Crystal & Space group & System & Functional & Result & lab value \\
\hline
BaAcMgTaO6 & I-4 & start: r²SCAN & G₀W₀@r2SCAN & offset of the smallest direct gap above the band gap in G0W0 starting from r2SCAN 0.00 eV & - \\
KLaSe2 & R-3m & - & GGA-PBE & crystal density 4.24 g/cm³; decomposition energy ΔEd (compound minus competing phases) -137 meV/atom; cohesive energy (E_coh) 4.41 eV/atom & - \\
RhPt3Zn4 & P4/mmm & - & r2SCAN meta-GGA & atomic volume 14 Å³/atom & - \\
Ra2MnCl6 & P-3 & - & r2SCAN+U & atomic volume 27 Å³/atom & - \\
sodium fluoborate & P2_1/m & - & r2SCAN meta-GGA & atomic volume 12 Å³/atom & NaBF4 (Cmcm): volume = 12.11 Å³/atom (diffraction) \\
CoMnFeTaO6 & P1 & - & r2SCAN meta-GGA & formation energy per atom -2.1 eV/atom & - \\
Rb4RhO4 & I4/m & - & r2SCAN meta-GGA & formation energy per atom -1.3 eV/atom & - \\
Li2CaGe & Fm-3m & - & r2SCAN meta-GGA & atomic volume 18 Å³/atom & - \\